Compound & Space group & Case & observed & Theory & Remark & Result \\
\hline
stannite-type Cu2HgSnTe4 & - & Pd_Hg center, 1 in every 4 substituted & - & r2SCAN+rVV10 & - & substitution energy 0.23 eV \\
Sb2Te5 & C2/m & - & - & rev-vdW-DF2 & doubtful & lattice constant a 14.83 Å; lattice constant c 8.877 Å; mean distance to the nearest neighbour 2.959 Å \\
MgCd$_{2}$S$_{3}$ & Cm & neutral S vacancy (V$_\text{S}$) (site 3 of 6), 36-atom cell, from the pure elements & - & LAK & doubtful: it includes the strain energy of another functional's geometry & defect formation energy 3.08 eV \\
Au$_{2}$N$_{4}$TeSe & P1 & - & - & r2SCAN+D3(BJ) & - & mean electron mass 0.79 m_e \\
Ru4Ir4Co & I4/mmm & - & - & vdW-DF-cx & - & density of states within about 0.2 eV of the Fermi level 0.921 states/eV per atom \\
Mg$_{2}$MnNi$_{3}$ & P6$_{3}$/mmc & - & - & r2SCAN & - & volume 13.5 Å³/atom \\
AgLiCdSiSe$_{2}$S$_{2}$ & P1 & - & - & PBEsol & - & volume 22.4 Å³/atom \\
ZnCdGe$_{2}$P$_{2}$As$_{2}$ & C2 & - & - & PBEsol & - & transverse speed of sound in a polycrystal 2.767 km/s; elastic Debye temperature 326.1 K; hole mass (harmonic mean over directions) 0.097 m_e \\
YbPb (1 1 0) & P4/mmm & 12.5 Å film & - & r2SCAN+SOC & doubtful & density of states within about 0.2 eV of the Fermi level 4.878 states/eV per atom \\
PbS & P6$_{3}$/mmc & - & PbS (Fm-3m): volume 25.86 Å³/atom (120 K, diffraction) & r2SCAN & - & volume 27.0 Å³/atom \\
TiSnS2Se2 & Imm2 & (110) surface, 15.3 Å film & - & PBEsol & - & ionization energy 5.81 eV \\
LaPd$_{5}$ & Cmmm & - & - & r2SCAN & - & density of states within about 0.4 eV of the Fermi level 0.693 states/eV per atom \\
M-type GdTaO$_{4}$ & - & Ta-site Ti (Ti$_\text{Ta}$), 1 in 4 & - & PET-OMat-S (machine-learned potential) & - & substitution energy 1.52 eV \\
WO3 & Pm-3m & Cd substituting for W, 1 in 8 & - & r2SCAN & - & substitution energy 13.02 eV \\
Cu$_{3}$Al (10$\bar{1}$0) & P6$_{3}$/mmc & 8.9 Å film & - & HSE06 & - & density of states within about 0.2 eV of the Fermi level 0.229 states/eV per atom \\
Ga$_{6}$PNAs$_{3}$Sb & Pm & - & - & PET-OMat-S (machine-learned potential) & - & volume 21.8 Å³/atom \\